DFT results

Compound, Space group, System, Functional, Result, measured
C5Hf4Ti, Immm, -, MACE-MPA-0 (machine-learned potential), Hill shear modulus 196.6 GPa; Young's modulus E in the Hill approximation 474.5 GPa; ν_VRH 0.207; polycrystalline longitudinal sound velocity 6.893 km s⁻¹; transverse wave speed c_T in a polycrystalline solid 4.191 km s⁻¹; θ_D from elastic constants 598.9 K, -
InN2Sc, P3m1, -, PET-OMat-S (machine-learned potential), Hill shear modulus 50.11 GPa; Young's modulus E in the Hill approximation 133.0 GPa; elastic stiffness constant C11 211.4 GPa; elastic stiffness constant C12 105.2 GPa; elastic stiffness constant C13 90.90 GPa; elastic stiffness constant C33 166.7 GPa, -
Li3PS2Se2, P-42_1m, "ordering with Cmm2 symmetry, 29% of pairs unlike", PET-OMAD-S (machine-learned potential), Hill shear modulus 12.46 GPa; Young's modulus E in the Hill approximation 32.25 GPa; maximum phonon frequency at Γ (simulation cell) 536.3 1/cm; ν_VRH 0.294, -
rock-salt GeS, Fm-3m, -, DFT-PBEsol, Hill shear modulus 54.27 GPa; Young's modulus E in the Hill approximation 130.6 GPa; elastic stiffness constant C11 202.7 GPa; elastic stiffness constant C12 8.77 GPa; elastic stiffness constant C44 36.03 GPa, -
MgNi3O4, R-3m, -, DFT-PBEsol, Hill shear modulus 95.53 GPa; Young's modulus E in the Hill approximation 248.5 GPa; elastic stiffness constant C11 330.0 GPa; elastic stiffness constant C12 140.2 GPa; elastic stiffness constant C13 156.1 GPa; elastic stiffness constant C33 306.9 GPa, -
Ga3N4Sc, Pm-3m, -, DFT-PBE, Hill shear modulus 129.7 GPa; Young's modulus E in the Hill approximation 318.7 GPa; elastic stiffness constant C11 309.3 GPa; elastic stiffness constant C12 138.5 GPa; elastic stiffness constant C44 171.7 GPa; ν_VRH 0.228, -
zinc-blende GaAs, F-43m, -, DFT-PBE, Hill shear modulus 40.59 GPa; Young's modulus E in the Hill approximation 99.64 GPa; elastic stiffness constant C11 99.44 GPa; elastic stiffness constant C12 41.73 GPa; elastic stiffness constant C44 51.01 GPa, "shear modulus = 46.6 GPa, Young's modulus = 116 GPa, C11 = 118 GPa (zincblende), C12 = 53.8 GPa (cubic, single crystal), C44 = 59.4 GPa (zinc blende, 300 K)"
CaPd2ZrSn2, R3m, -, SevenNet-l3i5 (machine-learned potential), Hill shear modulus 22.84 GPa; Young's modulus E in the Hill approximation 62.42 GPa; elastic stiffness constant C11 115.8 GPa; elastic stiffness constant C12 69.99 GPa; elastic stiffness constant C13 58.66 GPa; elastic stiffness constant C33 99.70 GPa, -